DFT results

Compound	Space group	System	Theory	Remark	Result	observed
C$_{4}$H$_{10}$S	P1	-	MS-PBEl	-	mean electron effective mass 1.06 m_e	-
Nb4CrCuB4	P4/m	-	HSE06	-	density of states within about 0.2 eV of the Fermi level 0.173 states/eV per atom; shear modulus (Hill average) 190.1 GPa; Young's modulus (Hill average) 460.8 GPa; elastic constant C11 468.4 GPa; elastic constant C12 148.8 GPa; elastic constant C13 170.8 GPa	-
PbHgTe$_{2}$	P4/mmm	-	LDA	doubtful: it includes the strain energy of another functional's geometry	formation energy 0.0 eV/atom	-
MgZnSi$_{2}$P$_{4}$O$_{16}$	C2/m	-	HSE06+BSE	-	binding energy of the lowest direct exciton 1.164 eV; energy of the lowest bright exciton 5.632 eV; refractive index at 589 nm with excitons 1.703	-
ZrCoGa$_{2}$	Cmcm	-	PBEsol	-	density of states within about 0.2 eV of the Fermi level 0.510 states/eV per atom; shear modulus (Hill average) 75.70 GPa; Young's modulus (Hill average) 194.7 GPa; Poisson's ratio (Hill average) 0.286; longitudinal speed of sound in a polycrystal 5.601 km/s; transverse speed of sound in a polycrystal 3.066 km/s	-
Mn$_{3}$Fe$_{7}$Co$_{2}$Pd$_{2}$	P4mm	constrained to the Mn$_{3}$Fe$_{7}$Pt$_{2}$Pd$_{2}$ lattice	r2SCAN	-	net magnetic moment 2.5 μB/atom	-
U2NiZnSn2	P-6m2	+1% biaxial strain in the (0001) plane	WC	-	calculated band gap 0.0 eV	-
copper cadmium germanium selenide (Cu$_{2}$CdGeSe$_{4}$)	Fmm2	-	PBEsol	-	calculated band gap 0.0 eV	Cu2CdGeSe4 (tetragonal stannite, I-42m): band gap 1.2 eV (single crystal, 300 K, optical absorption)
CrRu2Rh6	C2/m	+2.4% biaxial strain in the (001) plane, other dimensions held	r2SCAN	doubtful	energy relative to the unstrained cell 30.73 meV/atom	-
In$_{2}$SbAsS$_{6}$Se$_{2}$	P1	-	r2SCAN	-	formation energy -0.3 eV/atom	-
Ir$_{3}$CuAl$_{6}$	P3m1	-2% isotropic strain within the (0001) plane	PBEsol	-	density of states within about 0.2 eV of the Fermi level 0.361 states/eV per atom; energy relative to the unstrained cell 11.79 meV/atom; mean in-plane stress, positive in tension -6.235 GPa	-
Na2FeH4	Fmmm	spins 120° spiral	SOGGA	-	net magnetic moment 0.0 μB/atom	-
Pt$_{2}$NiCuAl$_{6}$	P3m1	-	optPBE-vdW	-	formation energy -0.7 eV/atom	-
Ga4Al2PSb5	P3m1	+0.75% uniaxial strain along [1-100]	r2SCAN	-	lattice constant a 4.272 Å; lattice constant c 21.05 Å; density 4.879 g/cm³; mean distance to the nearest neighbour 2.583 Å; shortest distance from Sb to its first shell of neighbours 2.625 Å; longest distance from Sb to its first shell of neighbours 2.686 Å	-
strontium manganese trioxide (SrMnO$_{3}$)	R$\bar{3}$c	magnetic ordering: ferromagnetic	HSE06	-	volume 11 Å³/atom	SrMnO3 (P63/mmc): volume 11.64 Å³/atom (diffraction)
BaAuP	I$\bar{4}$m2	constrained to the SrAuP lattice	PBEsol	-	bulk modulus 102 GPa	-
ZnGeSe	P3m1	-	r2SCAN	-	lattice constant a 3.716 Å; lattice constant c 4.911 Å; density 6.136 g/cm³; mean distance to the nearest neighbour 2.656 Å	-
WV$_{2}$O$_{6}$	P4$_{2}$/mnm	+1.5% uniaxial strain parallel to [100]	HSE06	-	net magnetic moment 0.4 μB/atom	-
CaMgAg3AuIn2	R3m	R3m order with 17% unlike pairs	r2SCAN	doubtful: it includes the strain energy of another functional's geometry	formation energy -0.3 eV/atom	-
Cu$_{2}$HgSnS$_{4}$	I$\bar{4}$	-	HSE06	-	calculated smallest direct gap 0.695 eV	Cu2HgSnS4 (I-42m): band gap 0.9 eV (powder, diffuse reflectance)
Mn$_{3}$Ga$_{2}$VO$_{8}$	C2/m	-	r2SCAN	-	calculated gap between filled and empty bands at the mesh's k-points, which can be wider than the band gap (0 if under 0.1 eV) 0.00 eV	-
InAlS3	Pm-3m	-	SevenNet-0 (machine-learned potential)	-	bulk modulus 70 GPa	-
nickel tantalate (NiTa$_{2}$O$_{6}$)	P$\bar{4}$2$_{1}$m	-	HSE06	-	net magnetic moment 0.2 μB/atom	-
Co$_{2}$NiCu$_{2}$	C2/m	-	PBEsol	-	formation energy 0.1 eV/atom	-
Zr$_{6}$MnNi	I4/mmm	-	r2SCAN	-	volume 20 Å³/atom	-
ε-dititanium nitride	P4$_{2}$/mnm	biaxially strained by +2.4% in the (100) plane, cell otherwise fixed	PBEsol	-	calculated band gap 0.0 eV	-
SnCu$_{2}$SeS$_{2}$	C2/m	-	PBEsol	-	density 5.689 g/cm³; mean distance to the nearest neighbour 2.372 Å; lattice constant a 12.53 Å; lattice constant b 6.734 Å; lattice constant c 5.383 Å; β of the conventional cell 91.29 °	-
Y$_{6}$UO$_{12}$	R$\bar{3}$	-	r2SCAN	-	formation energy -3.9 eV/atom	-
Sr$_{2}$CrTaO$_{6}$	Fm$\bar{3}$m	magnetic ordering: ferromagnetic	HSE06	-	largest spin moment on one atom 2.802 μB	-
Pt$_{6}$Mn$_{5}$Fe	C2/m	-	PBEsol+DMFT	-	calculated band gap 0.0 eV	-
Fe$_{6}$CoPt$_{2}$Rh	P4mm	-	LDA	-	density of states within about 0.2 eV of the Fermi level 1.017 states/eV per atom; spin polarisation near the Fermi level -14.70 %; largest spin moment on one atom 2.873 μB	-
RbCsSc2S4	P-6m2	-	r2SCAN	-	formation energy -2.0 eV/atom	-